Benchmark for Ta2VC2 (R-3m)

Lattice constant c
- calculated, DFT (r2SCAN): 21.61 Å
- calculated, DFT-PBEsol: 21.5 Å
- measured: 21.81 Å (powder)

Lattice constant a
- calculated, DFT-PBEsol: 3.066 Å
- calculated, DFT (r2SCAN): 3.083 Å
- measured: 3.045 Å (hexagonal cell, X-ray powder diffraction)